MgSiO3 in C2/m, +2% biaxial strain in the (001) plane, other dimensions held
functional: DFT-LDA
electron effective mass: 0.37 m0

Ni2HgSn in P6mm
functional: SCAN
remark: doubtful: it includes the strain energy of another functional's geometry
configurational energy (P-6m2 ordering taken as zero): 8.747 meV per atom

LiLaCdP2 in Pmmm, at a pressure of 2.5 GPa
functional: MACE-MPA-0 (machine-learned potential)
atomic volume: 19.5 Å³/atom

Hf2GeTiO8 in P-42m
functional: r2SCAN meta-GGA
remark: doubtful: it includes the strain energy of another functional's geometry
ΔE_f: -3.23 eV per atom

ordered Rb0.5K0.5Cl in P4/mmm, uniaxial [001] strain of -2.4%
functional: PBE+SOC
atomic volume: 29.3 Å³/atom

Sn6C5Ge in P31m
functional: MACE-MPA-0 (machine-learned potential)
atomic volume: 18.1 Å³/atom

Ge2SbAuTe5 in P3m1, under biaxial strain of -1% in the (0001) plane
functional: DFT-LDA
density of states within about 0.2 eV of the Fermi energy: 0.642 states/eV per atom

Ir2ZnSi2 in P-3m1, +1.5% biaxial strain in the (0001) plane, other dimensions held
functional: optB88-vdW
theoretical VBM–CBM gap: 0.00 eV

Ir2PtNiSi4 in Pm
functional: SCAN
remark: doubtful: it includes the strain energy of another functional's geometry
ΔE_f: -0.73 eV per atom

ordered Li0.5Na0.5Cl0.5Br0.5 in R3m, under biaxial strain of +1.5% in the (0001) plane
functional: PBE+D3
theoretical VBM–CBM gap: 4.59 eV

Cs3Cu8Se6 in C2/m
functional: rSCAN
remark: doubtful
density of states within about 0.4 eV of the Fermi energy: 0.235 states/eV per atom

marshite (cuprous iodide), (111) biaxial strain, ε_∥ = +2%, ε_⊥ = 0
functional: GGA-PBE
theoretical VBM–CBM gap: 0.97 eV
measured: unstrained CuI (γ, zincblende, F-43m): band gap = 3.12 eV (direct)

TiP-type zirconium monoarsenide in P63/mmc
functional: PET-OMat-S (machine-learned potential)
atomic volume: 20.6 Å³/atom
measured: volume = 20.16 Å³/atom (diffraction)

Pd4BC in I422
functional: PET-OMat-S (machine-learned potential)
atomic volume: 12.0 Å³/atom

ordered W0.25Mo0.75Se0.75Te1.25 in Pm, under biaxial strain of -3% in the (001) plane
functional: GGA-PBE
theoretical VBM–CBM gap: 0.00 eV

ordered PbHf0.5Ti0.5O3 in P4mm
functional: GGA-PBE
hole conductivity effective mass (directional harmonic mean): 0.560 m0
Hill-averaged shear modulus G_H: 44.20 GPa
Hill-averaged Young's modulus: 115.6 GPa
energy relative to the Pmm2 phase: -5.66 meV per atom
ν_VRH: 0.308